Calculated properties

formula; space group; system; method; volume [Å³ per atom]; experimental value
LiO; P42/mnm; -; DFT (LDA); 9.1; LiO (P63/mmc): volume 8.47 Å³/atom (diffraction)
hexagonal CoIrNb; P6₃/mmc, No. 194; uniaxial strain ε = +3.6% along [11-20]; hybrid DFT (HSE06); 13.8; -
orthorhombic CuNaSe; Cmcm, No. 63; at p = 2 GPa; DFT (r2SCAN); 20.3; CuNaSe (P4/nmm) at ambient pressure: volume 19.11 Å³/atom (diffraction)
RbPBr6; C2/m; +1.5% biaxial strain in the (001) plane; MS1; 37.9; -